According to GFN1-xTB (tight binding), TiSi4C5 (R3m) (+2% biaxial strain in the (0001) plane) has a harmonic average of the effective mass of holes over crystal directions of 1.332 m_0, a strain-induced change in total energy of 12.07 meV/atom and an average in-plane normal stress (+ tensile, − compressive) of 8.293 GPa.

According to DFT-PBE, Cs2Pb2Cl3I3 (Pmm2) (0.5 GPa) has a computed direct band gap of 1.805 eV.

According to PET-MAD-S 1.6 (machine-learned potential), Sc3AlN4 (I4/mmm) (under biaxial strain of +0.5% in the (001) plane) has a volume per atom of 10.7 Å^3/atom.

According to GLLB-SC, CdSn2GeO4 (Cm) has a computed bandgap energy of 1.89 eV.

At the GFN1-xTB (tight binding) level, Mo2S3Se (P-3m1) (remark: doubtful: it relaxed to a cell whose proportions differ from the given one's by over 8%) shows a volume per atom of 18.5 Å^3/atom.

According to CHGNet 0.3.0+D3(BJ) (machine-learned potential), cubic Li2S (under biaxial strain of -1% in the (001) plane) has a volume per atom of 14.0 Å^3/atom. Measurements on unstrained Li2S (Fm-3m) find a volume of 15.62 Å³/atom (diffraction).

At the DFT-PBEsol level, a 2D form of Sn2ZnO3 shows an electron affinity of 2.95 eV.

According to MACE-MPA-0 (machine-learned potential), MnPtNi6 (P4/mmm) has a min. optical phonon freq. at Γ (imag. as negative) of 114.6 cm-1.

According to DFT-PBE, TiMo (Cmmm) (shear strain of +3.6% between the [100] and [010] directions) has a DOS within ~0.2 eV of EF of 1.225 states/eV per atom, an average Fermi velocity of 4.314 10⁵ m/s, a strain-induced change in total energy of 3.037 meV/atom and a stress in shear of 1.784 GPa.

According to DFT-r2SCAN, MgZnO2 (Cm) (+2.4% strain applied along the [010] axis) has a volume per atom of 11.9 Å^3/atom.

At the HSE06@PBE level, a 2D form of Hf2Sn2TeS3Se4 shows a computed direct band gap of 0.504 eV.

According to LDA (VWN), AlBNAs (P-6m2) (under biaxial strain of -0.5% in the (0001) plane) has a harmonic average of the effective mass of holes over crystal directions of 0.218 m_0.

According to DFT-PBE, purple plague (AuAl2) (Fm-3m) (-0.8% strain applied along the [001] axis) (remark: without LO-TO splitting) has a highest phonon wavenumber at q = 0 (without LO–TO splitting) of 258 cm-1.

At the optB88-vdW level, a 2D form of MoO2Br2 (biaxially strained in plane by +1%) shows an electron affinity of 5.77 eV.

According to EAM (force field), CoPt2Ni (P3m1) (under biaxial strain of -3% in the (0001) plane) has a strain-induced change in total energy of 26.34 meV/atom and an average in-plane normal stress (+ tensile, − compressive) of -11.31 GPa.

At the DFT (LDA) level, NiCo2Te4 (Fd-3m) shows a K0 of 106 GPa.

At the DFT-PBE level, K2Ag2SiGeO6 (C2) shows a computed direct band gap of 1.429 eV.

According to PBE+D3(BJ), HfSSe (P3m1) (under biaxial strain of -1.5% in the (0001) plane) has a volume per atom of 22.3 Å^3/atom.

According to DFT-PBEsol, InBN2 (R3m) (remark: doubtful: the cell is unstable against strain in DFT) has an elastic tensor component C11 of -88.28 GPa, an elastic tensor component C12 of 449.0 GPa, an elastic tensor component C13 of 113.4 GPa, an elastic tensor component C33 of 543.4 GPa and an elastic tensor component C44 of 55.71 GPa.

At the DFT-PBEsol level, L11 NiCu (under biaxial strain of -3.6% in the (0001) plane) shows a DOS within ~0.2 eV of EF of 0.758 states/eV per atom, an average Fermi velocity of 3.937 10⁵ m/s, a strain-induced change in total energy of 42.83 meV/atom and an average in-plane normal stress (+ tensile, − compressive) of -18.35 GPa.

According to DFT-r2SCAN, YLuTa2O8 (P2) (under biaxial strain of -2.4% in the (010) plane) has a harmonic average of the effective mass of holes over crystal directions of 2.140 m_0, a strain-induced change in total energy of 17.77 meV/atom and an average in-plane normal stress (+ tensile, − compressive) of -9.553 GPa.

At the DFT-r2SCAN level, GeSi3 (Pmc21) (+4.5% shear strain between [001] and [100]) shows a strain-induced change in total energy of 6.819 meV/atom and a stress in shear of 2.340 GPa.

At the DFT-PBEsol level, MnCoNi6 (P4/mmm) (-1.6% biaxial strain in the (001) plane) shows a unit-cell parameter a of 3.429 Å, a c-axis length of 7.131 Å, a mass density of 9.231 g/cm^3, an average nearest-neighbor distance of 2.425 Å, a shortest center-to-vertex distance in the Ni coordination polyhedron of 2.425 Å and a d_max from Ni to its first coordination shell of 2.500 Å.

According to rev-vdW-DF2, Ge4SSe3 (Pm) has a volume per atom of 23.0 Å^3/atom.